Calculated properties

[optB88-vdW] Ru2CoAl3 in P4/mmm: bulk modulus = 195 GPa
[PBEsol] CsLiTe in P-6m2: computed smallest direct gap = 2.033 eV
[rigid-ion Morse (force field)] MgZn3O4 in P-43m, under uniaxial strain of -4.5% in the [001] direction: energy relative to the unstrained cell = 2.456 meV/atom, uniaxial stress, positive in tension = -1.267 GPa
[PBEsol] La2Sc2Sn2N in I4/mmm, on the lattice of La2Sc2Ge2N: resistivity at 300 K = 75.0 μΩ cm
[vdW-DF-cx] Nb2Al in P63/mmc: volume = 17.1 Å³/atom
[r2SCAN] MoAuSe4 in P2/m: volume = 23.4 Å³/atom
[r2SCAN+SOC] TiNb2Al9 in Fmmm: volume = 15.7 Å³/atom
[PET-OMAD-S (machine-learned potential)] MgCdO2 in I-42d (remark: without LO-TO splitting): highest zone-center phonon = 538 cm-1
[PET-OMat-S (machine-learned potential)] Ca3ZnV2O8 in R-3m: highest zone-centre vibration of the computed cell = 673.0 cm⁻¹
[HISS] MgCd2Hg2Se5 in I-4m2 (remark: without LO-TO splitting): highest zone-center phonon = 303 cm-1
[r2SCAN] Sr2Sb2O7 weberite, (001)-plane biaxial strain: -2.4%: lattice constant a = 7.303 Å, lattice constant b = 10.15 Å, lattice constant c = 7.841 Å, density = 6.065 g/cm³, mean distance to the nearest neighbour = 2.043 Å, shortest distance from O to its first shell of neighbours = 1.935 Å [measured: Sr2Sb2O7 (Imma): a = 7.456, b = 10.371, c = 7.686 Å (powder, on the paper's own axes)]
[PET-OMAD-S (machine-learned potential)] HfTaZrSi6 in P2: shear modulus (Hill average) = 96.53 GPa, Young's modulus (Hill average) = 236.6 GPa, Poisson's ratio (Hill average) = 0.226, longitudinal speed of sound in a polycrystal = 6.059 km/s, transverse speed of sound in a polycrystal = 3.606 km/s, elastic Debye temperature = 477.9 K
[PET-OMat-S (machine-learned potential)] LuMoN3 in Ama2: volume = 14.1 Å³/atom
[HISS] Sr2PdAg in P4/mmm: elastic Debye temperature = 179.2 K
[PBEsol] LuIn6GaN8 in P3m1: volume = 15.1 Å³/atom
[HSE06] TaCrC in P3m1 (remark: doubtful: the cells may be in different spin or electronic states, so their differences needn't come from the stated change): volume = 11.6 Å³/atom
[PBEsol] SrCa2Cd in P4mm: formation energy = -0.16 eV/atom
[WC] Y4S2TeSeH4 in C2/m: computed band gap = 1.82 eV
[GFN1-xTB (tight binding)] A15 W, (110)-plane biaxial strain: -2.4%: volume = 17.3 Å³/atom [measured: unstrained W (Pm-3n): volume = 16.42 Å³/atom (diffraction)]
[PBEsol] Rb2NaGaI4 in P2/m, at 4 GPa: lowest optical phonon at the zone centre (negative if imaginary) = 15.18 cm⁻¹, mean electronic relative permittivity = 4.430, long-wavelength refractive index (mean over directions) = 2.105
[r2SCAN] Ti2NbCu in Fm-3m, at the lattice parameters of Ti2NbPd: computed band gap = 0.00 eV
[TPSS] In2Ga2P3As in P-4m2 (remark: doubtful: it includes the strain energy of another functional's geometry): formation energy = -0.26 eV/atom
[MACE-MPA-0 (machine-learned potential)] Nb2Mn3Si in R-3m: bulk modulus = 185 GPa
[SOGGA] Ruddlesden-Popper Ba2ZrO4 in I4/mmm, at 3 GPa (remark: without LO-TO splitting): highest zone-center phonon = 555 cm-1
[optB86b-vdW] Mg2CuAu4 in I4/mmm (remark: doubtful): density of states within about 0.2 eV of the Fermi level = 0.339 states/eV per atom
[r2SCAN+rVV10] Hf3Ru2Fe in P4/mmm: density of states within about 0.2 eV of the Fermi level = 0.267 states/eV per atom, spin polarisation near the Fermi level = 24.10 %, largest spin moment on one atom = 1.065 μB
[PBEsol] K2MgSnS4 in I-42m: lowest optical phonon at the zone centre (negative if imaginary) = 85.14 cm⁻¹, mean electronic relative permittivity = 4.720, long-wavelength refractive index (mean over directions) = 2.172, birefringence (extraordinary less ordinary index) = 0.164
[r2SCAN] Ba2InGa3 in Cm: density of states within about 0.2 eV of the Fermi level = 0.148 states/eV per atom
[PBEsol+SOC] VSe2 in R-3m: magnetic moment = 0.23 μB/atom
[PBEsol+DMFT] Pd3Al in P63/mmc, on the lattice of Ag3Al: largest lasting moment of a d shell in the paramagnet = 0.018 μB, largest instantaneous moment of a d shell = 0.676 μB, mass enhancement of the quasiparticles = 1.041
[BLYP] NbP2 in C2/m: lowest optical phonon at the zone centre (negative if imaginary) = 169.2 cm⁻¹
[r2SCAN+SOC] CrSi2 in P4/mmm (remark: not the ground state): density of states within about 0.2 eV of the Fermi level = 0.253 states/eV per atom, largest spin moment on one atom = 1.926 μB, largest orbital moment on one atom, in size = 0.001 μB